Calculated properties

At the GFN1-xTB (tight binding) level, 19H-CSi (+4.5% [0001] uniaxial strain, lateral dimensions fixed) shows an electron band mass of 0.62 m₀. As measured, unstrained CSi (α, P63mc) has an electron mass of 0.62 m_e (weighted average over directions).
At the DFT (PBE) level, O10Ta3V (Pm) (using the Ta3NbO10 cell parameters) (remark: doubtful) shows an electron band mass of 0.95 m₀.
At the LAK level, La2LuAlO6 (C2/m) (-3.6% uniaxial strain along [010]) shows an electron band mass of 1.12 m₀.
According to DFT (r2SCAN), BaHf2O6Sr (Cmmm) has an electron band mass of 0.50 m₀.
According to PBE+D3(BJ), AsBrPbSr (Pmm2) (remark: doubtful) has an electron band mass of 0.75 m₀.
At the r2SCAN+rVV10 level, F8GeSn (C2/m) shows an electron band mass of 0.59 m₀.
At the DFT (r2SCAN) level, O4SiTi (P63mc) shows an electron band mass of 2.96 m₀.
At the DFT (PBE) level, HfMoO8Zr2 (P-4m2) (remark: doubtful) shows an electron band mass of 1.36 m₀.
According to DFT (LDA), WMoS3Te (P3m1) (+0.75% shear strain between [1-100] and [0001]) (remark: doubtful) has an electron band mass of 0.57 m₀.
According to DFT (LDA), Bi4S3Te3 (R3m) (ε_[1-100] = -2%, uniaxial) (remark: doubtful: the gap is so narrow that the bands may be inverted) has an electron band mass of 0.24 m₀.
At the DFT (PBE) level, Li2CdZnP2 (R3m) (-3% uniaxial strain along [1-100]) shows an electron band mass of 0.11 m₀.
At the DFT (r2SCAN) level, BCaNaO3 (C2/c) shows an electron band mass of 0.53 m₀.
At the DFT (PBEsol) level, BaTe2 (I4/mcm) (remark: doubtful: the gap is so narrow that the bands may be inverted) shows an electron band mass of 0.34 m₀.
According to revPBE+D3(BJ), AlGaIn3N5 (Cm) has an electron band mass of 0.07 m₀.
At the AM05 level, Cs2AgTaS4 (Fddd) (+3% uniaxial strain along [100]) shows an electron band mass of 2.54 m₀.
At the DFT (PBEsol) level, Cl6CsGe2Rb (P4/mmm) shows an electron band mass of 0.13 m₀.
At the DFT (PBEsol) level, Al3InN4 (Cm) (ε_[001] = +0.5%, uniaxial) shows an electron band mass of 0.24 m₀.
At the DFT (PBEsol) level, Mg2O5Zn3 (R3m) (biaxial ε∥ = -1.5%, (11-20) plane) shows an electron band mass of 0.23 m₀.
At the DFT (r2SCAN) level, γ-GaSe (R3m) (+2.4% biaxial strain in the (0001) plane) shows an electron band mass of 0.12 m₀. In experiments on unstrained GaSe (phase not stated), the electron mass is 1.6 m_e (along c).
According to DFT (PBE), InGaZnO4 (R3m) has an electron band mass of 0.18 m₀. Experiment gives InGaZnO4 (R-3m) an electron mass of 0.2 m_e (Seebeck coefficient against carrier density).
According to DFT (PBE), MgO3Ti (I4/mcm) (remark: doubtful) has an electron band mass of 0.81 m₀.
At the DFT (PBE) level, Ge3PbSSeTe2 (Pm) shows an electron band mass of 0.20 m₀.
At the DFT (LDA) level, Ba3O9Ti2Zr (Pmm2) (biaxial ε∥ = +3.6%, (001) plane) shows an electron band mass of 0.71 m₀.
At the DFT (PBEsol) level, HgMg3S3Se (P3m1) shows an electron band mass of 0.17 m₀.
According to r2SCAN+D3(BJ), IK (Fm-3m) (at 1.5 GPa) has an electron band mass of 0.32 m₀. In experiments on IK (Fm-3m) at ambient pressure, the electron mass is 0.4 m_e (band mass, cyclotron resonance).
According to DFT (LDA), MoSSe (P-6m2) (remark: doubtful) has an electron band mass of 0.62 m₀.
According to DFT (PBE), PbGeSi4N8 (F-43m) has an electron band mass of 0.19 m₀.
According to GLLB-SC, GeMgO2 (P4mm) (at 6 GPa) has an electron band mass of 0.49 m₀.
According to DFT (PBEsol), Ca4OPSb (Amm2) (ordered, space group Amm2, 67% unlike pairs) has an electron band mass of 0.24 m₀.
At the DFT (LDA) level, O6Pb2SnZr (R3m) shows an electron band mass of 0.34 m₀.
At the WC level, O6PbSnZr2 (P4/mmm) (remark: doubtful) shows an electron band mass of 0.26 m₀.
According to DFT (PBE), HfMgO7Si2 (C2) (ε_[010] = +1.5%, uniaxial) has an electron band mass of 0.64 m₀.